When CoCaGe (space group P4/nmm) (at 6 GPa) is calculated with DFT-PBEsol, the average volume per atom is 16.9 Å3/atom.
When KH2PO3S (space group Cm) (+3% biaxial strain in the (001) plane, other dimensions held) is calculated with HSE06@PBE, the calculated smallest valence-to-conduction band gap at the same k-point is 5.804 eV.
When Li3LaAs2 (space group P-3m1) is calculated with DFT-PBEsol, the average volume per atom is 18.6 Å3/atom.
When NbTi2Sb (space group P4/mmm) (on the lattice of Hf2NbSb) is calculated with DFT-PBEsol, the near-Fermi-level density of states (DOS, window half-width ≈ 0.2 eV) is 0.914 states/eV per atom and the mean magnitude of the group velocity on the Fermi surface is 2.805 10⁵ m/s.
When ZrHfAg2Y2S8 (space group C2/m) is calculated with DFT-r2SCAN, the m_e* is 0.38 m0.
We ran optB86b-vdW+U on chalcopyrite CuAlSe2 (space group I-42d) (+1.5% biaxial strain in the (100) plane) and found that its directionally averaged hole effective mass (harmonic mean) is 0.392 m0.
When Li4Nb4SO7 (space group Cm) (+1.5% biaxial strain in the (001) plane) is calculated with DFT-PBEsol, the average volume per atom is 10.5 Å3/atom.
We ran OFR2 on Cu5Ag4 (space group I4/mmm) (remark: doubtful: it includes the strain energy of another functional's geometry) and found that its formation energy is 0.05 eV per atom.
When PdS (space group P63/mmc) (+1% biaxial strain in the (0001) plane) is calculated with DFT-PBEsol, the average volume per atom is 15.9 Å3/atom. Experimentally, unstrained PdS (P42/m) has a volume of 17.07 Å³/atom (diffraction).
When AlGa6Mg (space group P4/mmm) (at 10 GPa) is calculated with DFT-r2SCAN, the average volume per atom is 15.5 Å3/atom.
We ran rev-vdW-DF2 on ZrNAt (space group Pmmn) and found that its lowest zone-centre optic mode frequency (negative when imaginary) is 29.02 cm-1.
When Cr5V3 (space group P4/mmm) is calculated with DFT-r2SCAN, the average volume per atom is 11.9 Å3/atom.